DFT results

CoNi6Cu (P4/mmm), +1.6% [001] uniaxial strain, lateral dimensions fixed | PBEsol | net magnetic moment 0.68 μB per atom
PbCdTe2 (R-3m), uniaxial strain ∥ [0001]: -2.4% | PBEsol | density of states within about 0.2 eV of the Fermi level 0.112 states/eV per atom
ferroelectric LiTaO3 (R3c), -2.4% biaxial strain in the (0001) plane | PET-OMat-S (machine-learned potential) | energy relative to the unstrained cell 9.204 meV/atom | mean in-plane stress, positive in tension -5.807 GPa
Ba3ZrHf2O9 (P4/mmm) | SevenNet-0 (machine-learned potential) | volume 15.0 Å³ per atom
NbSiC2 (P3m1), under biaxial strain of +1.6% in the (0001) plane, other dimensions fixed | PET-OMat-S (machine-learned potential) | energy relative to the unstrained cell 8.174 meV/atom | mean in-plane stress, positive in tension 6.240 GPa
ordered Ge0.75Sn0.25 (P-4m2) | PBE | bulk modulus 52 GPa
SnWO5 (Amm2) | PET-OMat-S (machine-learned potential) | volume 14.6 Å³ per atom
GaAlPBi (P1) | PET-OMat-S (machine-learned potential) | shear modulus (Hill average) 27.23 GPa | Young's modulus (Hill average) 69.20 GPa | highest zone-centre vibration of the computed cell 406.6 cm⁻¹ | energy relative to the Pmm2 order 9.838 meV/atom | Poisson's ratio (Hill average) 0.271 | longitudinal speed of sound in a polycrystal 4.068 km/s
GeMoS4 (Imma) | PBE (remark: doubtful: it includes the strain energy of another functional's geometry) | formation energy -0.37 eV per atom
vanadium mononitride (P-62m) | PBE | density of states at the Fermi level 0.312 states/eV per atom | energy relative to the WC type structure 152.3 meV/atom
beta-Li3PO4 (Pmn21) | HSE06@PBE | computed band gap 7.69 eV [measured: Li3PO4 (Pnma): optical gap = 8.16 eV (single crystal, 293 K, optical absorption edge at K = 100 cm-1)]
ordered ZnSe0.5Te0.5 (P3m1), under biaxial strain of +1.5% in the (11-20) plane, other dimensions fixed | PET-OMat-S (machine-learned potential) (remark: without LO-TO splitting) | highest zone-center phonon frequency 184 cm⁻¹
beta-quartz germania, at a pressure of 4 GPa | optB88-vdW | mean electron effective mass 0.40 electron masses
YRh3C (Pm-3m), +3% uniaxial strain along [111], other dimensions held | PET-OMAD-S (machine-learned potential) | lowest optical phonon at the zone centre (negative if imaginary) 119.3 cm⁻¹
YbSnWO6 (P4mm), at a pressure of 3 GPa | PBEsol | change in volume -1.614 %
Hf3S4Se2 (P-3m1), [0001], [1-100] shear strain component = +1.5% | rev-vdW-DF2 | energy relative to the unstrained cell 0.185 meV/atom | shear stress 0.178 GPa